Computed values

* orthorhombic Na2SiSe3 (space group Cmc2_1, #36): EV93 calculated smallest direct gap 2.772 eV
* KGaS2 (space group I-42d): SCAN calculated smallest direct gap 3.090 eV
* rhombohedral BaZnGe2O6 (space group R-3, #148), lattice parameters set to SrZnGe2O6 values: DFT-r2SCAN calculated smallest direct gap 3.951 eV
* MgCd3S4 (space group R3m): evGW0@r²SCAN calculated smallest direct gap 2.671 eV
* cubic H8P2ClF (space group F-43m, #216): r²SCAN+D3(BJ) calculated smallest direct gap 5.230 eV
* orthorhombic SeO2 (space group Pmc2_1, #26), under an applied pressure of 4 GPa: r²SCAN+D3(BJ) calculated smallest direct gap 4.280 eV
* orthorhombic ZnHg2S2Se (space group Cmc2_1, #36), lattice parameters set to CdHg2S2Se values: TPSSh calculated smallest direct gap 0.701 eV
* monoclinic ordered GaP0.6As0.4 (space group C2, #5): DFT-HSE06 calculated smallest direct gap 2.148 eV; vs measured: GaP0.6As0.4 (alloy, F-43m): smallest direct gap = 2.16 eV (polycrystal, 1e+17 carriers per cm³, 300 K, electroreflectance)
* trigonal NiPt3O8 (space group P-3m1, #164): r²SCAN+rVV10 calculated smallest direct gap 0.976 eV
* rhombohedral CdBeSeTe (space group R3m, #160): PBE0 calculated smallest direct gap 1.934 eV
* CSi5 (space group P2/c): optB88-vdW (remark: doubtful: the gap is so narrow that the bands may be crossed or inverted) calculated smallest direct gap 0.135 eV
* Sc3FeO6 (space group Cmc21), spins alternating (001) planes: DFT-HSE06 calculated smallest direct gap 4.050 eV, largest spin moment on one atom 4.057 μB
* tetragonal NaInGeS4 (space group I-4, #82): DFT-HSE06 calculated smallest direct gap 3.689 eV
* orthorhombic Ga2SiO5 (space group Pnma, #62), under an applied pressure of 3 GPa: DFT-HSE06 calculated smallest direct gap 5.653 eV
* monoclinic Pb7STe6 (space group C2/m, #12): N12-SX calculated smallest direct gap 1.125 eV
* monoclinic Mg3SnSi2O8 (space group C2/m, #12): PBEsol+D3 calculated smallest direct gap 2.550 eV
* monoclinic BClBrI (space group P2_1/m, #11), +1% biaxial strain in (010), no Poisson relaxation: MGGAC calculated smallest direct gap 4.571 eV
* chalcopyrite MgGeP2, under an applied pressure of 4.5 GPa: MS2 calculated smallest direct gap 1.619 eV; vs measured: MgGeP2 (sphalerite, F-43m) at ambient pressure: band gap = 2.0 eV
* monoclinic K2AuCuTe2 (space group C2/m, #12): DFT-HSE06 calculated smallest direct gap 2.198 eV, median energy of the optical transitions 4.824 eV
* tetragonal RbReO4 (space group I4_1/a, #88), (100) biaxial strain, ε = +3%: GW (G0W0@PBE) calculated smallest direct gap 7.268 eV
* triclinic C20H16Br2 (space group P-1, #2), (001) biaxial strain, ε = +1.6%: DSH calculated smallest direct gap 5.835 eV
* monoclinic C3H9ClSi (space group P2_1/m, #11), under an applied pressure of 1 GPa: HSE06+D3 calculated smallest direct gap 7.487 eV
* triclinic C16H12O2Se9 (space group P-1, #2), lattice parameters set to C16H12O2S9 values: vdW-DF3-opt2 (remark: doubtful: the cell isn't fully relaxed) calculated smallest direct gap 0.876 eV
* triclinic C15H26O3S (space group P1, #1), under an applied pressure of 0.5 GPa: GW (G0W0@HSE06) calculated smallest direct gap 7.534 eV
* rhombohedral PdPbCl6 (space group R-3m, #166): BEEF-vdW (remark: doubtful: it relaxed to a cell whose proportions differ from the given one's by over 8%) calculated smallest direct gap 0.966 eV
* triclinic C7H10NO5P (space group P-1, #2), under an applied pressure of 2 GPa: M06-SX calculated smallest direct gap 4.894 eV, hole mass (harmonic mean over directions) 1.744 m_e
* rhombohedral SrLa2SnO6 (space group R3, #146), (0001) biaxial strain, ε = +1%: DD-PBE0 calculated smallest direct gap 5.851 eV
* monoclinic RbUO3Cl (space group P2_1/m, #11), +3% axial strain along [100] at fixed cross-section: SOGGA11-X calculated smallest direct gap 6.241 eV
* Cd2PbSiP4 (space group I-42m): DFT-HSE06 calculated smallest direct gap 0.263 eV
* rhombohedral BaSiF6 (space group R-3, #148): SCAN calculated smallest direct gap 8.714 eV
* beta-PbO, +2% axial strain along [010] at fixed cross-section: rev-vdW-DF2 calculated smallest direct gap 2.249 eV; vs measured: unstrained PbO (P4/nmm): smallest direct gap = 2.84 eV (300 K, optical absorption)
* wurtzite-stannite MgCu2SiSe4, (010) biaxial strain, ε = +4.5%: BLYP calculated smallest direct gap 0.702 eV